A15 V<sub>3</sub>Co, -1% (110) biaxial strain / MEAM (force field) / elastic strain energy 2.209 meV per atom / average of the two in-plane principal stresses (tension taken as positive) -2.751 GPa
Hf3Ti3Ru4Ir2 [P4/mmm] / SevenNet-l3i5 (machine-learned potential) / atomic volume 16 Å³ per atom
K<sub>2</sub>Ag<sub>2</sub>TiS<sub>4</sub> [P1] / r2SCAN meta-GGA (remark: doubtful) / hole effective mass (harmonic mean over directions) 1.293 m0
WNi5Al4 [P4/mmm] / r2SCAN meta-GGA / density of states within about 0.2 eV of the Fermi energy 0.584 states/eV per atom
Cd3GeTe4 [Pm-3m] / rMS-RPBEl / density of states within about 0.2 eV of the Fermi energy 0.339 states/eV per atom
La<sub>3</sub>Pt<sub>2</sub>CuIn<sub>3</sub> [P-62m] / r2SCAN+D3(BJ)-ATM / atomic volume 23 Å³ per atom
C14H18Au2Cl4N2 [C2/m], +1.5% biaxial strain in the (001) plane / HSE06+D3 / atomic volume 12 Å³ per atom; vs lab value: unstrained C14H18Au2Cl4N2 (C2/m): volume = 11.88 Å³/atom (298 K, diffraction)
SrFeRhAs<sub>2</sub> [C2] / PET-OMat-S (machine-learned potential) / Hill shear modulus 32.24 GPa / Hill Young's modulus E<sub>H</sub> 83.78 GPa / ω<sub>max</sub>(Γ) of the simulation cell 304.4 1/cm / total energy with respect to the I-4m2-ordered phase -22.81 meV per atom / ν (Hill average) 0.299 / isotropic aggregate V<sub>P</sub> 4.075 km s⁻¹